Simulation summary

ωB97X predicts that V_Cl× in PdRb2Br4Cl2 (space group I4/mmm, no. 139) (36-atom cell) has a theoretical width of the largest electronic gap close to EF of 5.953 eV, a theoretical electronic gap between occupied and empty levels of 5.953 eV, a total spin moment ms of the cell of 1 μB and a max. atomic spin moment ms of 0.549 μB. HSE06 gives Zn_Ag in AgAuC4N4 (space group P2/c, no. 13) (1 in 4) a theoretical width of the largest electronic gap close to EF of 3.177 eV and a theoretical electronic gap between occupied and empty levels of 0.000 eV. HSE06 gives W_Zn in spinel Ga2ZnO4 (space group Fd-3m, no. 227) (1 in 4) (remark: doubtful: the moment doesn't fit the electron count, so bands are partly filled on this k-mesh) a theoretical width of the largest electronic gap close to EF of 3.290 eV, a theoretical electronic gap between occupied and empty levels of 0.000 eV, a total spin moment ms of the cell of 3.749 μB and a max. atomic spin moment ms of 2.558 μB. B3LYP predicts that Cs2InF5 (space group P4/mmm) has a theoretical width of the largest electronic gap close to EF of 7.184 eV and a theoretical electronic gap between occupied and empty levels of 7.184 eV. HSE06 predicts that S_Cl (site 3 of 3) in a sheet of VNICl3 (5.56% S) has a theoretical width of the largest electronic gap close to EF of 1.507 eV, a theoretical electronic gap between occupied and empty levels of 1.507 eV, a total spin moment ms of the cell of 1 μB and a max. atomic spin moment ms of 0.477 μB. EV93 predicts that As substituting for Se (site 2 of 3) in Cd5ZnSe5Te (space group P3) (1 in 15) has a theoretical width of the largest electronic gap close to EF of 0.889 eV and a theoretical electronic gap between occupied and empty levels of 0.000 eV. EV93 gives Ga3Al4BN8 (space group Cm) a theoretical width of the largest electronic gap close to EF of 3.226 eV and a theoretical electronic gap between occupied and empty levels of 3.226 eV. HSE06 gives Zn_Al (site 2 of 2) in indium aluminum oxide InAlO3 (space group R3, no. 146) (1 in 8) a theoretical width of the largest electronic gap close to EF of 3.254 eV, a theoretical electronic gap between occupied and empty levels of 0.417 eV, a total spin moment ms of the cell of 1 μB and a max. atomic spin moment ms of 0.158 μB. DD-r2SCANH predicts that Bi_Te (site 2 of 3) in K2Sb2SeTe3 (space group P1, no. 1) (1 in 12) has a theoretical width of the largest electronic gap close to EF of 1.282 eV, a theoretical electronic gap between occupied and empty levels of 1.282 eV, a total spin moment ms of the cell of 1 μB and a max. atomic spin moment ms of 0.397 μB. DD-RSH-CAM predicts that Se_S× (site 1 of 2) in Zn7S4Se3 (space group R3, no. 146) (28-atom cell) has a theoretical width of the largest electronic gap close to EF of 3.370 eV and a theoretical electronic gap between occupied and empty levels of 3.370 eV. HSE06 predicts that V_O× (next to 1 La and 3 Y) in YLaCN2O2 (space group P3m1, no. 156) (28-atom cell) has a theoretical width of the largest electronic gap close to EF of 3.509 eV and a theoretical electronic gap between occupied and empty levels of 1.524 eV. LDA predicts that the indium aluminum iodide InAlI4 (space group P21/m, no. 11) has a theoretical width of the largest electronic gap close to EF of 2.656 eV and a theoretical electronic gap between occupied and empty levels of 2.656 eV. PBEsol predicts that F_O (3-fold site) in AlLiSi2O6 (space group C222, no. 21) (1 in 18) has a theoretical width of the largest electronic gap close to EF of 4.534 eV and a theoretical electronic gap between occupied and empty levels of 0.000 eV. DD-r2SCANH predicts that V_Se× (site 1 of 3) in Ge4SSe3 (space group P21/m, no. 11) (32-atom cell) has a theoretical width of the largest electronic gap close to EF of 0.989 eV and a theoretical electronic gap between occupied and empty levels of 0.989 eV. Experimentally, GeS0.25Se0.75 (alloy, Pnma) has a band gap of 1.27 eV (nanostructure, diffuse reflectance). HSE06 predicts that Te_As (next to 3 Ga and 1 In) in GaIn3PAs3 (space group P3m1, no. 156) (1 in 12) has a theoretical width of the largest electronic gap close to EF of 0.410 eV and a theoretical electronic gap between occupied and empty levels of 0.000 eV. TASK gives AlGaBAs3 (space group Pm, no. 6) a theoretical width of the largest electronic gap close to EF of 1.223 eV and a theoretical electronic gap between occupied and empty levels of 1.223 eV. HSE06 gives Se_Ag× in cesium silver gold selenide CsAgAu2Se2 (space group C2/m, no. 12) (36-atom cell) a theoretical width of the largest electronic gap close to EF of 1.940 eV, a total spin moment ms of the cell of 1 μB and a max. atomic spin moment ms of 0.458 μB. GAM gives VInO4-I a theoretical width of the largest electronic gap close to EF of 3.019 eV and a theoretical electronic gap between occupied and empty levels of 3.019 eV. mBJ gives Se_O (site 4 of 4) in tin aluminum oxide SnAl4O7 (space group Pmn21, no. 31) (1 in 28) a theoretical width of the largest electronic gap close to EF of 4.575 eV and a theoretical electronic gap between occupied and empty levels of 4.575 eV. SCAN+rVV10 predicts that trigonal silver fulminate (AgNCO) has a theoretical width of the largest electronic gap close to EF of 3.226 eV and a theoretical electronic gap between occupied and empty levels of 3.226 eV. DD-RSH-CAM predicts that the hafnium titanium oxide Hf3TiO8 (space group P-43m, no. 215) has a theoretical width of the largest electronic gap close to EF of 6.327 eV and a theoretical electronic gap between occupied and empty levels of 6.327 eV. GW (G0W0@r2SCAN) gives S_i× in Zn2Cd5STe6 (space group P1, no. 1) (28-atom cell) a theoretical width of the largest electronic gap close to EF of 1.344 eV and a theoretical electronic gap between occupied and empty levels of 1.344 eV. DD-RSH-CAM gives Fe_W in tetragonal WO3 (space group P4/ncc, no. 130) (1 in 8) (remark: doubtful) a theoretical width of the largest electronic gap close to EF of 0.912 eV. Experimentally, undoped WO3 (monoclinic I (γ), P21/c) has a band gap of 2.71 eV (quasi-cubic-like crystals, nearly equal {002}, {200}, {020} facets). MGGAC predicts that Cu_i× in beryllium yttrium chromium sulfide BeY3CrS7 (space group P63, no. 173) (24-atom cell) (remark: not the ground state) has a theoretical width of the largest electronic gap close to EF of 1.085 eV and a theoretical electronic gap between occupied and empty levels of 0.000 eV. r2SCAN gives the lanthanum copper tin sulfide La3CuSnS7 (space group P63, no. 173) a theoretical width of the largest electronic gap close to EF of 2.108 eV and a theoretical electronic gap between occupied and empty levels of 2.108 eV. HSE06 predicts that He_i× in KHO (space group P21/c, no. 14) (24-atom cell) has a theoretical width of the largest electronic gap close to EF of 5.576 eV and a theoretical electronic gap between occupied and empty levels of 5.576 eV. HSE06 predicts that V_Sr× in strontium iodide SrI4 (space group P-1, no. 2) (30-atom cell) has a theoretical width of the largest electronic gap close to EF of 1.853 eV and a theoretical electronic gap between occupied and empty levels of 0.211 eV. r2SCAN gives Ni substituting for Sn in rock-salt SnTe (space group Fm-3m) (1 in 16) a theoretical width of the largest electronic gap close to EF of 0.218 eV and a theoretical electronic gap between occupied and empty levels of 0.000 eV. Experimentally, undoped SnTe (Fm-3m) has a band gap of 0.3 eV (0 K). HSE06+D3(BJ) gives Al_Sn in tin selenide SnSe5 (space group C2/m, no. 12) (1 in 6) a theoretical width of the largest electronic gap close to EF of 0.822 eV and a theoretical electronic gap between occupied and empty levels of 0.000 eV. HSE06 gives Au_In (site 2 of 2) in gamma-InSe (7.14% Au) (remark: doubtful) a theoretical width of the largest electronic gap close to EF of 0.742 eV. When undoped InSe (rhombohedral, R3m) is measured, the band gap is 1.32 eV (indirect). HSE06 predicts that N_O in ZnBe2BaB2O6F2 (space group P-3, no. 147) (5.56% N) has a theoretical width of the largest electronic gap close to EF of 3.195 eV, a theoretical electronic gap between occupied and empty levels of 3.037 eV, a total spin moment ms of the cell of 1 μB and a max. atomic spin moment ms of 0.498 μB. PBEsol gives v_Ni× in VNi2PO7 (space group Cm, no. 8) (33-atom cell) a theoretical width of the largest electronic gap close to EF of 0.248 eV and a theoretical electronic gap between occupied and empty levels of 0.248 eV.